First-principles data

- orthorhombic ZnGeN2 (space group Pna21), (100) surface, 10.9 Å film: PBEsol average nearest-neighbor distance 1.850 angstrom, vertical distance between the film's topmost and bottommost nuclei 9.336 angstrom, minimum interatomic distance 1.754 angstrom
- triclinic Ge1 In1 O7 Sc1 Si1 (space group P1): SevenNet-0+D3(BJ) (machine-learned potential) formation energy -2.49 eV atom⁻¹
- orthorhombic Hf6 O16 Ti1 Zr1 (space group Amm2): r2SCAN (remark: doubtful) directional harmonic mean hole mass ⟨1/m_h*⟩⁻¹ 1.668 m0
- Li2ScTa (space group Pmm2), Zn substituting for Li (next to 6 Li, 4 Sc and 2 Ta), 25% Zn: LDA lattice constant a 2.691 angstrom, unit-cell parameter b 4.981 angstrom, lattice constant c 5.094 angstrom, average of the 12 shortest interatomic distances from the doping site 2.854 angstrom, change in average atomic volume -4.108 %
- monoclinic Pb8 S1 Se6 Te1 (space group P2/m): HSE06 (remark: doubtful: it includes the strain energy of another functional's geometry) mixing energy relative to Pb4SSe3 and Pb4TeSe3 in the R-3m structure 7.591 meV per atom
- Sr3Hf2TaO9 (space group P4/mmm): PBEsol (remark: doubtful: the average over energy may be far from the value at the Fermi level itself, and can even change the other way) D(E) averaged from about 0.4 eV below to about 0.4 eV above E_F 0.141 states/eV per atom
- tetragonal SrZrO3 (space group I4/mcm): r2SCAN cell volume per atom 13.9 Å³/atom [experiment: SrZrO3 (Pnma): volume = 13.79 Å³/atom (diffraction)]
- L12 PrPt3 (space group Pm-3m): PBEsol formation energy -0.87 eV atom⁻¹
- monoclinic Fe3 Ni2 (space group C2/m): PBEsol lattice constant a 11.49 angstrom, unit-cell parameter b 3.970 angstrom, lattice constant c 2.421 angstrom, D_calc 8.681 g/cm³, average nearest-neighbor distance 2.400 angstrom, β angle of the conventional unit cell 99.22 °
- tetragonal O2 Si1 (space group I41/amd), point defect B(Si), substituted fraction x = 1/10: PBE+D3 (remark: doubtful: it includes the strain energy of another functional's geometry) energy of substitution 5.26 eV
- Hf2S2TeSe (space group P3m1): PBE+D3(BJ) (remark: doubtful) D(E) averaged from about 0.4 eV below to about 0.4 eV above E_F 0.170 states/eV per atom
- monoclinic Al3 Ga1 O6 (space group Cm), neutral point defect Vac(O) (site 6 of 6), 30-atom supercell: HSEsol theoretical largest spacing between adjacent energy levels near the Fermi level 3.670 eV, theoretical energy of the lowest unoccupied state relative to the highest occupied state 3.670 eV [experiment: Al3 Ga1 O6 (alloy, R-3c): band gap = 7.88 eV (film, XPS energy-loss onset)]
- rhombohedral O3 Y2 (space group R-3c), (0001) surface plane, film thickness 5.1 Å: PBE theoretical band gap 2.03 eV [experiment: bulk O3 Y2 (cubic, Ia-3): band gap = 5.6 eV]
- orthorhombic Al3 Ga1 N4 (space group Pmc21), neutral point defect H(i), 32-atom supercell: HSEsol theoretical largest spacing between adjacent energy levels near the Fermi level 3.300 eV, theoretical energy of the lowest unoccupied state relative to the highest occupied state 0.000 eV [experiment: Al3 Ga1 N4 (alloy, P63mc): band gap = 5.2 eV (film, doped, 295 K, photoluminescence)]
- trigonal Pt1 S2 (space group P-3m1), two-dimensional (2D) nanosheet, 4 monolayers: r2SCAN ionization energy 5.51 eV
- orthorhombic Cr1 Ge2 S2 Se1 (space group Immm): SCAN (remark: doubtful: it includes the strain energy of another functional's geometry) formation energy -0.37 eV atom⁻¹